Calculated properties

With optPBE-vdW, we obtain for rhombohedral Cu₄Pt₂Ni (space group R3m) a net magnetization of 0.11 μB per atom.

With AM05, we obtain for L10 PtFe (space group P4/mmm) (remark: not the ground state) a net magnetization of 0.00 μB per atom. Experiment gives it a net moment of 1.7 μB/atom.

With LDA, we obtain for rhombohedral SnMnTl₄F₁₂ (space group R3̄m) (at 2 gigapascals) a net magnetization of 0.17 μB per atom.

With mBEEF, we obtain for tetragonal Pd₅FeSb (space group P4/mmm) (-2.25% axial strain in the [110] direction) a net magnetization of 0.00 μB per atom.